Calculated properties

rhenium [P63/mmc], free-standing (10-11) nanofilm (thickness 0.42 nm), 4 atomic layers, both faces Re-terminated and cut 0.35 Å above the next layer, 300 K, current along [11-2-3]; PBEsol on rescaled r2SCAN geometries (remark: not checked against measurements); ballistic conductance per width (Fermi level shifted by -0.2 eV) 6.73 G₀/nm; ballistic conductance per width (Fermi level shifted by -0.1 eV) 6.58 G₀/nm; ballistic conductance per width (Fermi level shifted by +0.1 eV) 5.79 G₀/nm; ballistic conductance per width (Fermi level shifted by +0.2 eV) 6.52 G₀/nm
surface reaction H2* + F* → HF* + H* on the Al/Ru-terminated RuAl(110) surface; rev-vdW-DF2 (remark: not checked against measurements); reaction energy (each species adsorbed separately) 0.74 eV
TiN(100) (clean surface), W atom (bonded to O and 4 Cl, and to N of the surface) of intact adsorbed WOCl4, coverage 0.86 per nm²; RPBE ΔSCF on r2SCAN+rVV10 geometries (remark: not checked against measurements; less sure for a transition metal in a compound); core-level W 4f7/2 binding-energy shift (relative to W bonded to O and 4 Cl in gaseous WOCl4, after adding the adsorbate-free surface's work function) -6.89 eV
α-cristobalite SiO2(101) with 4.9 single silanols per nm², band of the Si-O stretch of OH bonded to Si (mixed with the bend of OH bonded to Si; motion of the slab's own bonds; 6 modes per cell) at the reacting site before the step O-H* + HfCp2Me2 → O-Hf(C5H5)2Me* + CH4, 1.6 nm² cell; rev-vdW-DF2 (remark: not checked against measurements); infrared intensity (per cell, field normal to the surface) 400 km/mol
tetragonal SrTiO3 [I4/mcm], F on O's site next to Mg on Ti's site, charge 0, spin 1/2, on the O site with 4 Sr and 2 Ti at a mean 2.49 Å, about C1 symmetry, nucleus: F with 1 Mg at 2.02 Å, 1 Ti at 2.13 Å and 2 Sr at 2.63 Å, part of the defect, 2.84 Å from the atom with the most spin; DD-PBE0 on HSE06 geometries (remark: this charge is never the stable one; some of the distortion may be the host's own); isotropic ¹⁹F hyperfine coupling a -6.55 MHz; axial ¹⁹F hyperfine coupling b (A∥ = a + 2b) 1.58 MHz; net spin on the atom (in its Voronoi cell) -0.001 electrons
the gas-phase protolysis SiH(N(CH3)2)3 + N2H4 → Si(N(CH3)2)3(NHNH2) + H2; transition-state theory with Eckart tunneling on PBE0-D3(BJ)//ωB97X-D3(BJ) (remark: the same calculation in ωB97M-V missed its lab check on rates); log10 of the rate constant in cm³ molecule⁻¹ s⁻¹ (100 °C, high-pressure limit) -34.4; log10 of the rate constant in cm³ molecule⁻¹ s⁻¹ (200 °C, high-pressure limit) -30.4; log10 of the rate constant in cm³ molecule⁻¹ s⁻¹ (300 °C, high-pressure limit) -27.8; log10 of the rate constant in cm³ molecule⁻¹ s⁻¹ (400 °C, high-pressure limit) -25.8
C_Si near the nitrided SiO2/4H-SiC(11-20) interface, 2.3 Å into the 4H-SiC from interface 1, at a site bonded to 3 C + 1 N; HISS (remark: one site in one model; one charge is only metastable; the same calculation in HSE06 missed its lab check); transition level above valence band of 4H-SiC (0/-1) 3.80 eV; transition level above valence band of 4H-SiC (0/-2) 3.83 eV; transition level above valence band of 4H-SiC (-1/-2) 3.86 eV
wurtzite Zn0.67Mg0.33O with 2.08% of the anions replaced by S, stress-free, one quasi-random Zn32Mg16O47S cell, uniform polarization reversal through the layered hexagonal structure; r2SCAN+rVV10 (remark: this method missed its lab check; real films switch at far lower fields); intrinsic coercive field from the path's steepest slope (forward) 12.4 MV/cm; intrinsic coercive field from the path's steepest slope (backward) 11.4 MV/cm
the gas-phase reaction MoCp2 + C6H5OH → MoH(OC6H5)Cp2, second reactant: a molecular model of a phenolic hydroxyl; surface modeled: an oxidised carbon mask, or a resist; ωB97M-V//ωB97X-D3(BJ); Eckart tunneling factor at the highest transition state (100 °C, singlet path) 3.6; Eckart tunneling factor at the highest transition state (200 °C, singlet path) 2.1; Eckart tunneling factor at the highest transition state (300 °C, singlet path) 1.7; Eckart tunneling factor at the highest transition state (400 °C, singlet path) 1.4
alpha-alumina, zinc atom occupying an aluminum lattice site complexed with a germanium atom occupying an aluminum lattice site, charge -1, spin 1/2, about C3 symmetry, nucleus: Al with 6 O at 1.83 to 2.00 Å, 3.46 Å from the atom with the most spin, mean of 3 alike; DD-PBE0 on HSE06 geometries (remark: this charge is never the stable one); quadrupole coupling eQVzz/h of ²⁷Al 2.31 MHz; net spin on the atom (in its Voronoi cell) 0.002 electrons
prereaction complex for gas-phase formation of Ti(CH3O)2I2 and HI from Ti(CH3O)I3 and CH3OH by protonolysis, singlet; ωB97M-V//ωB97X-D3(BJ) (remark: not checked against measurements); enthalpy at 298 K relative to the separated reactants -61.2 kJ/mol
gallium zinc oxide (amorphous, 1 Ga per 5 Zn), O atom (bonded to 4 Zn; 2.75 Å from the defect) at an O vacancy (charge +2; the missing O was bonded to 1 Ga and 3 Zn; nearest metals Zn at 1.8 Å, Zn at 2.1 Å, Zn at 2.3 Å, Ga at 2.5 Å and Zn at 3.2 Å); LAK on r2SCAN geometries (remark: such values missed their lab check; a learned potential made the glass); quadrupole coupling C_Q of ¹⁷O 1.69 MHz
H interstitial near the amorphous Al2O3/amorphous Si3N4 interface, 1.1 Å into the amorphous Si3N4 from interface 2, bonded to 1 O at charge +1, bonded to 1 Al + 1 Si at charge -1, Fermi level at the VBM of amorphous Si3N4, against H2 molecules; DFT-r2SCAN (remark: one site in one model; not checked against measurements); formation energy (charge 0) 1.39 eV; formation energy (charge -1) 1.98 eV
reconstructed bare monoclinic HfO2(001) with O then replaced by S at 0.9 per nm², recoil ejection of Hf from the surface, kick along the outward normal to the Hf atom, which has 5 Hf-O and 1 Hf-S bonds to the surface and lies 0.88 Å below the highest atom, 1.06 nm² cell at 0 K, one trajectory after a recoil of 15.38 eV; r2SCAN molecular dynamics (remark: may be off, as the trajectory didn't conserve energy well); gain in potential energy (at 14.25 fs) 1.50 eV; gain in potential energy (at 26.31 fs) 2.93 eV; gain in potential energy (at 42.06 fs) 4.58 eV; gain in potential energy (at 59.28 fs) 6.23 eV; gain in potential energy (at 74.28 fs) 8.10 eV; gain in potential energy (at 100.18 fs) 10.74 eV
amorphous In-Zn oxide (In:Zn = 5:1), random O atom, defect-free; r2SCAN with half a core hole (remark: such values missed their lab check; a learned potential made the glass); onset of the O K-edge absorption (where the cross-section reaches 0.25 Mb, with 1 eV broadening, calibrated to ZnO's measured peak, mean over 56 sites) 531.32 eV; onset of the O K-edge absorption (where the cross-section reaches 0.25 Mb, with 1 eV broadening, calibrated to ZnO's measured peak, lowest of 56 sites) 530.52 eV; onset of the O K-edge absorption (where the cross-section reaches 0.25 Mb, with 1 eV broadening, calibrated to ZnO's measured peak, highest of 56 sites) 532.00 eV; scatter (1σ) of the onset of the O K-edge absorption (over 56 sites) 0.31 eV; onset of the O K-edge absorption (where the cross-section reaches 0.25 Mb, with 1 eV broadening, calibrated to ZnO's measured peak, mean over the 3 sites where it's bonded to 2 In and 2 Zn) 531.50 eV; onset of the O K-edge absorption (where the cross-section reaches 0.25 Mb, with 1 eV broadening, calibrated to ZnO's measured peak, mean over the 17 sites where it's bonded to 3 In) 531.08 eV
Si40O40N18C10H14 model of amorphous SiOCN with 11 at.% hydrogen, reaction Si-C + HCl → Si-Cl + H-C of one molecule with one Si-C bond, at one 1.98 Å bond picked for a low product, with the attacked Si bonded to 2 O, 1 N and 1 C, and the leaving C to 2 H and 2 Si at angles of 97°, 109° and 140° to the bond; rev-vdW-DF2 on r2SCAN+rVV10 geometries (remark: not checked against measurements; the glass is a bond-switching model); energy of the molecule beside the bond before it reacts (relative to the free gas and the empty glass) -0.57 eV
TiSi2O6 glass, one CH4 molecule, at one cell's bottleneck, in a ring of 2 Ti, 5 Si and 7 O atoms, centred 1.8 Å from the nearest atom of the undisturbed glass, closest contact H to O 1.99 Å; r2SCAN+rVV10 (remark: a learned potential made the glass; bonds of the glass change; a lower path may be missing); length of the hop over the barrier 3.9 Å; largest net move of an atom of the glass in the hop over the barrier 1.3 Å; barrier of that single hop from its shallower side (at coarser settings) 0.20 eV; barrier of that single hop from its deeper side (at coarser settings) 1.66 eV
CdTe [F-43m], in biaxial tension in (100), equal strains in the plane, free along its normal; DFT-r2SCAN (remark: past the first instability in r2SCAN); in-plane normal stress (along [010], at the highest stress, positive in tension) 7.76 GPa; in-plane normal stress (perpendicular to [010] in the plane, at the highest stress, positive in tension) 7.76 GPa; shortest Cd-Te distance (among the unstrained crystal's neighbours, at the highest stress) 3.09 Å; longest Cd-Te distance (among the unstrained crystal's neighbours, at the highest stress) 3.09 Å
polar orthorhombic (Pca21) Hf0.5Zr0.5O2 with Gd on 6.25% of the cation sites, Ge on 3.12% of the cation sites and compensating vacancies on 1.56% of the O sites, stress-free, one quasi-random Zr15Hf14Gd2GeO63 cell; r2SCAN+rVV10; mean Born effective charge of Gd 4.06 e; mean Born effective charge of Hf 5.23 e; mean Born effective charge of Zr 5.30 e; mean Born effective charge of Ge 3.99 e; mean Born effective charge of O -2.62 e
bare Cu(111), band of the C-H stretch of CH3 bonded to N (mixed with the symmetric C-H stretch of CH3 bonded to Si; 2 modes per cell) at the reacting site after the step SiMe3(NMe2) → SiMe3* + NMe2*, 0.9 nm² cell; DFT-PBEsol (remark: the product may have lower forms); mean length of the stretching bonds 1.112 Å
H⁺-consuming complexation of aqueous [Pt(OH)4(H2O)2] by HSO4⁻ yielding [Pt(SO4)(OH)2(H2O)3] and H2O, ligand, in any protonation state: sulfate; DLPNO-CCSD(T)/CBS//B3LYP-D4 plus ωB97M-V/SMD solvation with no outer waters and a literature proton hydration energy (remark: not checked against measurements, and ωB97M-V/SMD's mean absolute error on binding constants is 9.3 log units); log10 of the equilibrium constant at 25 °C 6.6
a single Pt adatom at a close-packed step of Ta(110); transition-state theory on RPBE with PBEsol's prefactor (remark: the same calculation in r2SCAN+rVV10 missed its lab check on barriers; the prefactor is assumed, and may be tenfold off); rate per path of descending the step by exchange (25 °C) 1.7e-05 s⁻¹; rate per path of descending the step by exchange (100 °C) 0.040 s⁻¹; rate per path of descending the step by exchange (250 °C) 290 s⁻¹; rate per path of descending the step by exchange (400 °C) 40000 s⁻¹
4H-silicon carbide, platinum interstitial defect, 4H polytype, charge -2; DFT-r2SCAN (remark: such values missed their lab check); initial-state C 1s binding-energy shift from the perfect crystal (one atom 2.0 Å from the defect's centre, the lower in value of 2 sorts there) -1.52 eV; initial-state C 1s binding-energy shift from the perfect crystal (one atom 2.0 Å from the defect's centre, the higher in value of 2 sorts there) -1.16 eV; initial-state C 1s binding-energy shift from the perfect crystal (one atom 2.4 Å from the defect's centre) -0.39 eV; initial-state C 1s binding-energy shift from the perfect crystal (one atom 2.8 Å from the defect's centre) -0.53 eV; initial-state C 1s binding-energy shift from the perfect crystal (one atom 3.0 Å from the defect's centre) -0.86 eV; initial-state C 1s binding-energy shift from the perfect crystal (one atom 3.3 Å from the defect's centre, the lower in value of 2 sorts there) -0.98 eV
(001) phosphorus surface [Cmce], black-phosphorus-type structure, axes a < c < b, 17.9 Å slab, relaxed in the 1×1 cell, cut between atomic planes 0.76 Å apart; r2SCAN+rVV10; work function 5.26 eV [measured: P (orthorhombic black phosphorus, Cmce): work function 4.11 eV (UPS)]
decomposition of surface-bound CHCC(O)CHCHCC to surface-bound CHCCCHCHCC and oxygen adatom on Rh(100); rev-vdW-DF2 (remark: not checked against measurements); reaction energy (each species adsorbed separately) -0.19 eV
Ge wet-etch step modeled by Ge-Ge cleavage of the Ge(OH)F2-GeH3 cluster with HF in water, 3 further explicit waters, etchant at 1 mol/L, associative path; ωB97M-V/C-PCM//B3LYP-D4 (remark: this method missed its lab check; the change with temperature is unreliable; ωB97M-V's barriers for Ge and SiGe are far above those from measured etch rates); log10 of the Eyring rate per bond in s⁻¹ (80 °C, 1 mol/L of etchant) -18.4
zircon-type ZrSiO4, hydrogen interstitial defect complexed with a hydrogen interstitial defect, charge -1, spin 1/2, about C1 symmetry, nucleus: Zr with 8 O at 2.19 to 2.33 Å and 1 H at 2.31 Å, with the most spin; r2SCAN on HSE06 geometries (remark: this charge is never the stable one); net spin on the atom (in its Voronoi cell) 0.490 electrons
amorphous In-Ga-Zn oxide (In:Ga:Zn = 1:3:2), Zn atom (bonded to 5 O; to 4 O without the defect; 2.46 Å from the defect) at interstitial H (charge +1; as a hydroxyl; nearest metals Ga at 2.3 Å, Ga at 2.4 Å, Zn at 2.5 Å, Zn at 2.9 Å and Ga at 3.1 Å); DFT-r2SCAN (remark: not checked against measurements; a learned potential made the glass; includes a lasting rearrangement of the glass; without the cell's charged background, about 0.2 eV higher per unit of positive charge; with the core hole its sign may differ); initial-state Zn 1s binding-energy shift (relative to its element's mean in the defect-free film) -0.40 eV; initial-state Zn 1s binding-energy shift (relative to the same atom without the defect) 0.07 eV
2H-molybdenum diselenide [P63/mmc], silver interstitial defect, with the pure elements as reservoirs; rev-vdW-DF2 with HSE06 band edges (remark: a lower state may be missing; not checked against measurements); formation energy with Fermi level in mid gap 1.92 eV; most stable charge with Fermi level in mid gap 1 e
amorphous multicomponent oxide with In, Ga and Zn cations in a mole ratio of 2:3:1, In atom (bonded to 5 O; to 6 O without the defect; 2.49 Å from the defect) at an O vacancy (charge 0; the missing O was bonded to 2 In and 1 Ga; nearest metals Ga at 1.5 Å, In at 2.4 Å, In at 2.5 Å, Zn at 2.9 Å and Ga at 2.9 Å); HSE06 on r2SCAN geometries (remark: such values missed their lab check, which had only other elements; a learned potential made the glass); quadrupole coupling C_Q of ¹¹⁵In 154 MHz
luzonite AlGa3As4 [P-43m], niobium atom occupying an aluminum lattice site, an ordered alloy; r2SCAN with HSE06 band edges; zero phonon line (electron capture at charge +1) 1.25 eV; relaxation energy (electron capture at charge +1) 0.10 eV; emission width at 300 K (electron capture at charge +1) 0.17 eV
CO2* → CO* + O* on Si-terminated tetragonal MoSi2(112) with 12.1 O/nm² preadsorbed, 1.24 nm² cell; optB88-vdW//rev-vdW-DF2 (remark: the same calculation in rev-vdW-DF2 missed its lab check on clean surfaces' barriers; the surface itself rearranges; the layer rearranges into a higher form than its reference, and a lower one may exist; the layer has a lower arrangement that the search missed; the barrier may be too high, as the path starts above the reactants' lowest state; may include a further rebuilding of the surface); activation barrier from the adsorbed reactant 0.71 eV